r²SCAN gives LiZr$_{2}$Pb in F$\bar{4}$3m a formation energy of 0.1 eV/atom.
strained cells' stresses (r²SCAN) gives ZnBe$_{4}$S$_{5}$ in I$\bar{4}$ (temperature: 300, bands: hse06, carriers: holes, doping: 19) a longitudinal modulus, as AMSET was given it of 174 GPa.
r²SCAN gives SrCu$_{2}$O$_{2}$ in I4$_{1}$/amd a density-of-states mass of the electrons of 0.45 mₑ, an electron mass in the lightest direction of 0.43 mₑ, an electron mass in the heaviest direction of 0.55 mₑ, an electrons' distance to the next band at their edge of 0.08 eV, a density-of-states mass of the holes of 3.39 mₑ and a hole mass in the lightest direction of 1.40 mₑ.
r²SCAN+rVV10 gives 6H-Ba$_{3}$SrTa$_{2}$O$_{9}$ a formation energy of -3.3 eV/atom.
r²SCAN+rVV10 gives AsOBr in P2$_{1}$/m a volume of 22 Å³/atom.
linear response in PBEsol predicts that LiMoSiAs in P4/nmm has an electron-phonon coupling λ of 0.26.
G0W0@r²SCAN gives Sr2SnSeS3 in Ama2 a theoretical excess of the least direct gap over the band gap by G0W0, before the exciton of 0.02 eV.
r²SCAN+rVV10 predicts that Sn(NH$_{3}$)$_{2}$Br$_{2}$ in Fmm2 has a net magnetic moment of 0.0 μB/atom.
linear response in PBEsol gives RaSr$_{4}$ in I4/m an electron-phonon coupling λ of 0.14.
r²SCAN gives BaPdHg in P6$_{3}$/mmc a density of 8.50 g/cm³, an energy above competing phases of -19 meV/atom, a cohesive energy of 2.83 eV/atom and a states at Fermi level of 0.38 per eV per atom.
the Bethe-Salpeter equation (on r²SCAN's bands) predicts that Zn$_{2}$H$_{3}$(BF$_{4}$) in Pmn2$_{1}$ has a binding energy of the lowest singlet exciton by the Bethe-Salpeter equation of 1.248 eV, a height of the first bright exciton above the lowest singlet of 232 meV, a separation of the lowest singlet from the first that isn't dark of 232 meV, a total oscillator strength of the first bright exciton of 5.92 per nm³, a best-polarised oscillator strength of the first bright exciton of 17.8 per nm³ and a height of the lowest singlet exciton above the lowest triplet of 312.6 meV.
r²SCAN gives zircon-type ZrSiO$_{4}$ (element: Si, hole: whole) a distance of the first peak above the first inflection of 3.50 eV.
PBEsol gives ReB2-type osmium diboride a volume of 9 Å³/atom. In experiments on OsB2 (Pmmn), the volume is 9.14 Å³/atom (diffraction).
r²SCAN predicts that SrCuPH in P4/nmm has a spin polarisation of the current, negative for the minority spin of 0.0 %, a lowest plasma frequency of any direction of 1.10 eV, a highest plasma frequency of any direction of 4.35 eV, a resistivity times mean free path of 18.7 10⁻¹⁶ Ω m², a resistivity times mean free path, along the best axis of 13.1 10⁻¹⁶ Ω m² and a resistivity times mean free path, along the worst axis of 138.4 10⁻¹⁶ Ω m².
r²SCAN+rVV10 predicts that Li2AgSi in F-43m has a net magnetic moment of 0.0 μB/atom.
r²SCAN+D4 gives BiI$_{3}$ (bismuth(III) iodide) in Cmcm a density of 5.90 g/cm³ and an energy above competing phases of 79 meV/atom. In the lab, BiI3 (hexagonal, R-3) shows a density of 5.8 g/cm³ (298 K).
r²SCAN+rVV10 gives P4O7S in P1 a density of 2.49 g/cm³ and a cohesive energy of 4.81 eV/atom.
HSE06 gives rutile-type calcium dichloride a theoretical band gap of 6.8 eV. Measurements on CaCl2 (Pnnm) find a band gap of 10.5 eV (single crystal, XPS and quantum yield).
r²SCAN+rVV10 gives CaGeTe$_{2}$ in Fd$\bar{3}$m a hole mass in the heaviest direction of 0.82 mₑ, a holes' distance to the next band at their edge of 0.43 eV, an electrons' least distance to the next band, among the states near their edge of 0.09 eV, a holes' least distance to the next band, among the states near their edge of 0.26 eV and a greatest mass of either carrier in any direction of 0.82 mₑ.
PBEsol gives KNa$_{2}$ in P6$_{3}$/mmc a logarithmic mean energy of the phonons that couple of 9.0 meV and a product of λ and the phonons' mean square energy of 20 meV².
r²SCAN+rVV10 gives VO(AsO$_{4}$) (vanadyl arsenate) in C2/m a formation energy of -1.9 eV/atom.
r²SCAN+rVV10 predicts that Cs2NiVI6 in Fm-3m has a density of 5.22 g/cm³, an energy above competing phases of 98 meV/atom and a cohesive energy of 3.01 eV/atom.
r²SCAN predicts that ScOBr (scandium oxide bromide) in Pmmn has an electrons' least distance to the next band, among the states near their edge of 0.29 eV, a holes' least distance to the next band, among the states near their edge of 0.00 eV, a mean mass of the heavier carrier in r2SCAN of 1.78 mₑ and a ratio of the heavier carrier's mean mass to the lighter one's in r2SCAN of 1.05.
r²SCAN gives ThBi$_{3}$ in Pm$\bar{3}$m a spread of the superconducting gap over the Fermi surface in r2SCAN of 46 %, a coherence length without defects in r2SCAN of 200 nm, a London penetration depth without defects in r2SCAN of 48 nm, a product of λ and the phonons' mean square energy in r2SCAN of 29 meV² and a logarithmic mean energy of the phonons that couple of 3.7 meV.
PBEsol predicts that YZr$_{2}$ in P6/mmm has a net magnetic moment of 0.0 μB/atom.
an independent-particle absorption spectrum (r²SCAN+rVV10, shifted to HSE06's gap) predicts that ClF (chlorine monofluoride) in P2$_{1}$/c has a birefringence at 589 nm of 0.639, a refractive index at 589 nm of 1.90 and a theoretical height of the onset of absorption above the band gap of 0.62 eV.
self-consistent phonons (a learned potential corrected by r²SCAN, on DFT's structure as the potential relaxed it when warm) gives scheelite strontium tungsten oxide in I4$_{1}$/a (temperature: 300) a lowest static frequency in the superlattice at 300 K by SCPH in a potential corrected to r2SCAN of 53 cm⁻¹, a static frequency of the softest mode that doubles the cell at 300 K by SCPH in a potential corrected to r2SCAN of 53 cm⁻¹, a static frequency of the lowest optical mode at Γ at 300 K by SCPH in a potential corrected to r2SCAN of 76 cm⁻¹, an anharmonicity σ at 300 K by SCPH in a potential corrected to r2SCAN of 0.19, a volume at 300 K by SCPH in a potential corrected to r2SCAN of 14.86 Å³ per atom and a vibrational free energy at 300 K by SCPH in a potential corrected to r2SCAN of 32.0 meV per atom.
r²SCAN gives Zr2PH2 in P-3m1 a formation energy of -1.0 eV/atom.
r²SCAN gives ThSbTe in P4/nmm a width of the hyperbolic range of photon energy of 0.82 eV, a chroma C* of 9, a lightness L* of 66, a redness a* of -2, a yellowness b* of -8 and a least plasma energy over polarisations of 1.11 eV.
PBEsol predicts that TiSiAs in P4/nmm has a phonon-limited resistivity at 300 K of 19 μΩ cm.
r²SCAN with spin-orbit coupling gives RbHf$_{2}$AsS$_{3}$ in Pm a share of the conduction edge's spins on one axis in r2SCAN of 100 % and a valley splitting of the valence edge in r2SCAN of 0.000 meV.
HSE06 predicts that MgGa2GeN4 in I-42m has a theoretical band gap of 3.5 eV.